We ran HSE on W₂Mo₂S₃Se₅ in P3m1 and found that its computed min. direct gap is 1.550 eV. We ran GGA-PBE on Mg₃PAs in Cmme (under biaxial strain of -2% in the (100) plane) and found that its lattice parameter along the a axis is 8.629 Å, its lattice parameter b is 8.593 Å, its unit cell dimension c is 5.993 Å, its crystallographic density Dx is 2.673 g/cc, its average nearest-neighbor distance is 2.600 Å and its minimum first-shell distance around As is 2.631 Å. We ran GGA-PBE on Hf₄CNS₂ in P312 and found that its relative energy vs. P3̄m1 ordering is -13.84 meV per atom. When HgZn5Te6 in Cm (-3% biaxial strain in the (100) plane, other dimensions held) is calculated with GGA-PBEsol, the effective mass of electrons is 0.08 m₀. We ran HSE06@PBE on a nanosheet of zinc mercury bromide ZnHgBr₄ (biaxial in-plane strain ε = +1.2%) and found that its ionization potential (IP) is 7.6 eV. When AgBiS₂ (silver bismuth sulphide) in R3̄m is calculated with CHGNet 0.3.0+D3(BJ) (machine-learned potential) (remark: without LO-TO splitting), the highest-frequency Γ mode without LO–TO splitting is 192 cm-1. We ran r²SCAN on intermetallic Pd₃In in Pm3̄m and found that its atomic volume is 16 Å^3/atom. When a nanosheet of Sb₄S₃Se₃ (biaxial in-plane strain ε = +1%) is calculated with GGA-PBE (remark: doubtful), the conduction band minimum below the vacuum level is 4.6 eV. When KNaGeF₆ in F4̄3m is calculated with GGA-PBEsol (remark: doubtful), the direction-averaged hole mass mh (harmonic mean) is 4.517 m₀. When the rubidium niobium oxide RbNb₂O₅ in Cmmm (under biaxial strain of -2.25% in the (001) plane) is calculated with r²SCAN, the average DOS within approximately ±0.2 eV of the Fermi level is 0.188 states/eV per atom and the mean biaxial stress (tension positive) is -11.46 GPa. We ran PBE+D3 on high-temperature lanthanum orthoborate (+2% [001] uniaxial strain, lateral dimensions fixed) and found that its direction-averaged hole mass mh (harmonic mean) is 1.443 m₀, its strain energy is 1.849 meV per atom and its longitudinal stress in uniaxial tension (+) or compression (−) is 2.259 GPa. We ran GGA-PBE on Ca3Pb in Pm-3m (+0.8% uniaxial strain along [001]) (remark: doubtful) and found that its average DOS within approximately ±0.2 eV of the Fermi level is 0.304 states/eV per atom. We ran GGA-PBEsol on the titanium niobium silicide TiNbSi₄ in F222 (under biaxial strain of +1.5% in the (100) plane) and found that its average DOS within approximately ±0.2 eV of the Fermi level is 0.279 states/eV per atom, its strain energy is 7.679 meV per atom and its mean biaxial stress (tension positive) is 5.839 GPa. We ran GGA-PBEsol on NiAg2Al3 in P4/mmm (+1.5% biaxial strain in the (001) plane) and found that its atomic volume is 15 Å^3/atom. We ran GGA-PBEsol on Cu₂ZnSnS₄ (copper zinc tin sulphide) in I4̄2m and found that its atomic volume is 19 Å^3/atom. When Cu2ZnSnS4 (I-4) is measured, the volume is 20.02 Å³/atom (293 K, diffraction). We ran PBE+U on CrAsPO₇ in P2₁ and found that its largest atomic spin magnetic moment is 2.160 μ_B. When the hafnium tungsten titanium carbide HfWTi₃C₅ in R3m (under biaxial strain of -0.5% in the (0001) plane) is calculated with GGA-PBE, the out-of-plane strain ε⊥ for the (0001) orientation is 0.299 %. We ran PET-OMat-S (machine-learned potential) on the yttrium lithium silicide YLiSi in P6̄2m and found that its atomic volume is 20 Å^3/atom. We ran GGA-PBEsol on the lead gallium niobium oxide Pb₂GaNbO₆ in P4/mmm and found that its min. optical phonon freq. at Γ (imag. as negative) is -125.0 cm-1. We ran r²SCAN on intermetallic La₂Al₃In in Pmm2 and found that its atomic volume is 25 Å^3/atom. We ran GGA-PBEsol on the yttrium aluminum nitride Y₂Al₃N₅ in Immm (in the Y₂Sc₃N₅ lattice) and found that its min. optical phonon freq. at Γ (imag. as negative) is -300.0 cm-1. We ran GGA-PBEsol on Ga₅PAs₄ in R3m (remark: without LO-TO splitting) and found that its highest-frequency Γ mode without LO–TO splitting is 357 cm-1. When the strontium zirconium titanium oxide Sr₂ZrTiO₆ in P4/mmm is calculated with GGA-PBE, the lattice parameter along the a axis is 5.720 Å, the unit cell dimension c is 4.078 Å, the crystallographic density Dx is 5.107 g/cc, the average nearest-neighbor distance is 2.165 Å and the d_min(Ti–any atom) is 1.964 Å. When CrSi₂ (chromium disilicide) in P6₄22 (under biaxial strain of -1.5% in the (0001) plane) is calculated with GGA-PBE, the min. optical phonon freq. at Γ (imag. as negative) is 204.6 cm-1. We ran r2SCAN+rVV10 on the scandium aluminum nitride Sc₆AlN₇ in C2/m and found that its direction-averaged hole mass mh (harmonic mean) is 0.375 m₀. When Ga₃PAs₂ in P3m1 (uniaxial strain ε = -3% along [11̄00]) is calculated with MACE-MPA-0 (machine-learned potential), the atomic volume is 22 Å^3/atom. When the iridium manganese oxide Ir₂Mn₄O₉ in P3̄c1 is calculated with PBE+U, the ΔEf is -1.6 eV per atom. When LiFePO₄ (lithium iron(II) phosphate) in R3̄ (under biaxial strain of +1.5% in the (0001) plane) is calculated with GGA-PBE (remark: not the ground state), the out-of-plane strain ε⊥ for the (0001) orientation is -0.995 %. When Pb3Ti2SnO9 in Cm (-1% uniaxial strain along [001]) is calculated with GGA-PBE, the lattice parameter along the a axis is 11.19 Å, the lattice parameter b is 5.485 Å, the unit cell dimension c is 7.250 Å, the crystallographic density Dx is 7.472 g/cc, the average nearest-neighbor distance is 2.021 Å and the minimum first-shell distance around Ti is 1.736 Å. We ran mBJ on cassiterite (tin(IV) oxide) (+2% equibiaxial strain in (001), other strain components zero) and found that its computed min. direct gap is 2.472 eV. Measurements on unstrained SnO2 (rutile, P42/mnm) find a band gap of 3.7 eV. When the titanium ruthenium oxide TiRuO₄ in P2₁/c (5 GPa) is calculated with BLYP, the computed band-gap energy is 0.0 eV. We ran GGA-PBEsol on GaAl₂Sb₂As in P3m1 and found that its crystallographic density Dx is 4.507 g/cc, its average nearest-neighbor distance is 2.563 Å, its lattice parameter along the a axis is 4.252 Å, its unit cell dimension c is 10.40 Å and its average distance from the Sb site to its 4 nearest neighbors is 2.639 Å.